lithium magnesium germanate (space group Pmn21); r2SCAN shifted to the HSE06 gap; E_onset (direct absorption, α = 1/μm) 5.88 eV; computed energy difference ΔE (absorption onset minus band gap) 0.03 eV; E_onset (direct absorption, α = 10/μm) 6.36 eV; α_direct at λ = 589 nm 0.00 per μm; η_max of an ideal 0.5 μm thick solar cell (direct transitions only) 0.0 %
Mg5Pd (space group P-62m); DFT (r2SCAN); ħω_p (intraband, unscreened) 6.73 eV; lowest-energy plasmon 11.00 eV; LSPR quality factor −ε′/ε″ (λ = 633 nm) 0.89; solar absorptance of an opaque sample 24 %; visible light transmission (VLT) through a 10 nm film 19 %; width of the hyperbolic frequency range 0.00 eV
Cu2NpSb2O4Se2 (space group C2/m); DFT (r2SCAN); conduction-band effective mass 4.90 m_0
Ba2Zn4GaAl3 (space group P-4m2); DFT (r2SCAN); barium 5p occupation number per atom 6.0; barium 5p band centre (filled states only, Fermi level at zero) -13.23 eV; zinc 3d occupation number per atom 10; zinc 3d band centre (filled states only, Fermi level at zero) -7.29 eV; gallium 4s occupation number per atom 1.5; gallium 4s band centre (filled states only, Fermi level at zero) -5.85 eV
Y5PS4 (space group I4/m); DFT (r2SCAN) (remark: metallic, and in good metals electrons carry most of the heat); Pugh's ratio B/G 1.78; speed of longitudinal sound waves 6.02 km/s; shear sound velocity 3.41 km/s; average sound velocity 3.79 km/s; Debye temperature θD 406 K; amorphous limit of the lattice thermal conductivity 0.92 W/mK
Ca2BiGaO6 (space group P21/c); DFT (r2SCAN); energy above the hull (EAH) 8 meV atom⁻¹; E_coh 4.84 eV atom⁻¹; density 6.21 g cm⁻³; ΔEf with SOC -2.165 eV atom⁻¹
Co4ZnGe2 (space group R-3m); DFT (r2SCAN); main component Vzz of the EFG tensor at Zn 0.24 ×10²¹ V/m²; asymmetry parameter η of the Zn EFG tensor 0.94; absolute value of the nuclear quadrupole coupling constant of zinc 0.721 MHz; position of the highest-frequency peak in the zinc NQR spectrum 0.193 MHz; main component Vzz of the EFG tensor at Ge 1.32 ×10²¹ V/m²; asymmetry parameter η of the Ge EFG tensor 0.37
BaNi3As2 (space group C2/m); DFT (r2SCAN); ħω_p (intraband, unscreened) 2.83 eV; minimum Drude plasma frequency over polarization directions 1.73 eV; lowest-energy plasmon 12.95 eV; LSPR quality factor −ε′/ε″ (λ = 633 nm) 0.02; solar absorptance of an opaque sample 48 %; visible light transmission (VLT) through a 10 nm film 39 %
Gd2Hf2O5S2 (space group I4/mmm); r2SCAN shifted to the HSE06 gap; ordinary-ray index of refraction at a wavelength of 589 nm 2.25; refractive index nc at 589 nm 2.24
TlSr3RhO6 (space group R-3c); DFT (r2SCAN); energy above the hull (EAH) 0.0 meV atom⁻¹; E_coh 4.88 eV atom⁻¹; density 7.04 g cm⁻³; ΔEf with SOC -2.151 eV atom⁻¹
Ba3Ge2N2 (space group P21/m); r2SCAN+rVV10; average imaginary part of the interband relative permittivity (800–2500 nm) 1.2
Y6Sb2PTe3 (space group C2/m); r2SCAN+rVV10; Y 4d contribution to N(EF) in states per eV per Y atom 0.55; Sb 5s contribution to N(EF) in states per eV per Sb atom 0.004; Sb 5p contribution to N(EF) in states per eV per Sb atom 0.071; P 3p contribution to N(EF) in states per eV per P atom 0.033; Te 5s contribution to N(EF) in states per eV per Te atom 0.002; Te 5p contribution to N(EF) in states per eV per Te atom 0.066
AgAsSe3F6 (space group C2/m); hybrid DFT (HSE06); computed electronic band gap 2.74 eV
Tl5BrCl4 (space group R-3m); r2SCAN+rVV10; energy above the hull (EAH) 38 meV atom⁻¹; E_coh 2.97 eV atom⁻¹; density 6.28 g cm⁻³; ΔEf with SOC -1.037 eV atom⁻¹
HfMnRuRh (space group F-43m); DFT (r2SCAN); magnetic moment per atom 0.00 μ_B/atom
Bi12GeO20 (space group I23); GW (G₀W₀@r2SCAN); computed electronic band gap 3.82 eV [observed: band gap = 3.25 eV (optical)]
LaAu3In7 (space group R-3c); DFT (r2SCAN); main component Vzz of the EFG tensor at La 1.03 ×10²¹ V/m²; asymmetry parameter η of the La EFG tensor 0.00; absolute value of the nuclear quadrupole coupling constant of lanthanum 5.15 MHz; position of the highest-frequency peak in the lanthanum NQR spectrum 1.10 MHz
monoclinic tungsten(IV) oxide (space group P21/c); r2SCAN+U; elastic modulus c46 -5.7 GPa
Cs2CuBr3 (space group C2/c); r2SCAN+rVV10; cesium 5p occupation number per atom 6.0; centre of gravity of the occupied Cs 5p states with respect to the top of the valence band -8.27 eV; copper 3d occupation number per atom 9.9; centre of gravity of the occupied Cu 3d states with respect to the top of the valence band -0.77 eV; bromine 4p occupation number per atom 5.7; centre of gravity of the occupied Br 4p states with respect to the top of the valence band -2.86 eV
Sr6Cu2N (space group P21/c); DFT (r2SCAN); formation energy -0.19 eV atom⁻¹
Sc3Bi2Te (space group C2/m); r2SCAN+rVV10; Re(ε) at 633 nm 9.1; Im(ε) at 633 nm 12
TiTeO3F2 (space group P21/m); r2SCAN+rVV10 shifted to the HSE06 gap; E_onset (direct absorption, α = 1/μm) 4.49 eV; computed energy difference ΔE (absorption onset minus band gap) 0.07 eV; E_onset (direct absorption, α = 10/μm) 4.58 eV; α_direct at λ = 589 nm 0.00 per μm; η_max of an ideal 0.5 μm thick solar cell (direct transitions only) 0.0 %
K2SrF6 (space group P-1); DFT (r2SCAN); main component Vzz of the EFG tensor at K -0.98 ×10²¹ V/m²; asymmetry parameter η of the K EFG tensor 0.24; absolute value of the nuclear quadrupole coupling constant of potassium 1.42 MHz; position of the highest-frequency peak in the potassium NQR spectrum 0.718 MHz; main component Vzz of the EFG tensor at Sr 7.76 ×10²¹ V/m²; asymmetry parameter η of the Sr EFG tensor 0.49
LaAgCu2F8 (space group I-4); DFT (r2SCAN); elastic modulus c16 14.5 GPa
YPt6Ge (space group P4/mmm); DFT (r2SCAN); R(450 nm) 59 %; R(550 nm) 56 %; R(633 nm) 55 %; R(650 nm) 55 %
Rb2Hg2PdBr2Cl6 (space group C2/m); r2SCAN+rVV10; bromine 4p occupation number per atom 5.5; centre of gravity of the occupied Br 4p states with respect to the top of the valence band -2.11 eV; chlorine 3p occupation number per atom 5.5; centre of gravity of the occupied Cl 3p states with respect to the top of the valence band -2.36 eV
Ca4Ni4Sn3 (space group Cmcm), 119Sn Mössbauer spectroscopy; DFT (r2SCAN); average Mössbauer isomer shift (IS) referenced to CaSnO3 or SnO2 1.68 mm/s
Ba3Bi2O6 (space group P-1); DFT (r2SCAN); elastic modulus c44 27.7 GPa; elastic modulus c55 23.0 GPa; elastic modulus c66 22.1 GPa; elastic modulus c14 8.2 GPa; elastic modulus c15 2.7 GPa; elastic modulus c16 4.5 GPa
TiFe4Ga3 (space group Pmmm); DFT (r2SCAN); shear modulus 54.3 GPa; Young's modulus E 143 GPa; Poisson's ratio ν 0.31; density 7.48 g cm⁻³; bulk modulus B 128 GPa; universal anisotropy index (5G_V/GR + KV/KR − 6) 3.1
Hf4Ag3Au (space group P4mm); DFT (r2SCAN); elastic modulus c11 237 GPa; elastic modulus c12 56.3 GPa; elastic modulus c13 112 GPa; elastic modulus c33 174 GPa; elastic modulus c44 78.4 GPa; elastic modulus c66 34.6 GPa
LaNiRh2Ga4 (space group R-3m); DFT (r2SCAN); La 5d contribution to N(EF) in states per eV per La atom 0.54; La 4f contribution to N(EF) in states per eV per La atom 0.13; Ni 3d contribution to N(EF) in states per eV per Ni atom 0.46; Rh 4d contribution to N(EF) in states per eV per Rh atom 0.54; Ga 4s contribution to N(EF) in states per eV per Ga atom 0.043; Ga 4p contribution to N(EF) in states per eV per Ga atom 0.25
YSc2MgAu4 (space group R-3m); DFT (r2SCAN); ρλ along the worst axis 20.4 ×10⁻¹⁶ Ω m²